Computed values

r2SCAN run on tetragonal Fe2As(1 0 0) in P4/nmm, #129, 8.9 Å film (remark: doubtful) finished: work function = 4.66 eV
r2SCAN run on LiAg, (110) film, about 11 Å thick finished: work function = 3.46 eV
PBEsol run on IrO2, (100) film, about 11 Å thick, with S for the outermost O finished: work function = 5.35 eV
LDA run on TaMo, (010) surface slab, about 9 Å thick ({110} on the underlying cubic axes), with W for the outermost Ta finished: work function = 4.47 eV
LDA run on Al2PbGeI2, In_Ge defect in a sheet, 1 in 4 (remark: doubtful) finished: work function = 4.33 eV
PBE run on tetragonal Zr4CuHg(1 0 1) in P4/mmm, #123, 9.3 Å film finished: work function = 3.32 eV
PBEsol run on HfZrC2 in P-6m2, (11-20) surface, 8.3 Å film finished: work function = 3.58 eV
PBE+D3(BJ) run on WTe2 in Pmn21, sheet, 2 layers finished: work function = 4.36 eV; vs experimental value: WTe2 (Pmn21): work function 4.9 eV ((001) face, laser ARPES)
PBEsol run on orthorhombic VTaO4(0 1 0) in Cmmm, #65, 13.3 Å film finished: work function = 4.71 eV
PBE run on orthorhombic TaWO4(0 1 0) in Cmmm, #65, 3.6 Å film finished: work function = 5.05 eV
LDA run on GaN, (110) surface slab, about 8 Å thick, with In for the outermost Ga finished: work function = 4.95 eV
PBE run on VWGe2Si2 in Cmmm, (010) surface, 12.0 Å film finished: work function = 4.45 eV